Computed values

Crystal & Space group & Case & Method & Volume per atom [Å³/atom] & experimental value \\
\hline
Hf2GaC & R-3m, rhombohedral & under uniaxial strain of -0.75% in the [11-20] direction & HSE06 & 16.2 & - \\
GaAs & P63/mmc, hexagonal & - & PET-OMAD-S (machine-learned potential) & 19.0 & GaAs (F-43m): volume = 22.59 Å³/atom (diffraction) \\